Q: What does DFT-PBE give for Co2SiGe (space group P21)?
A: The average volume per atom is 12 Å³ per atom.

Task: estimate the non-SCC DFTB (tight binding) result for β-Si3N4.
Answer: average volume per atom 10 Å³ per atom
Measurements on it find a volume of 10.42 Å³/atom (diffraction).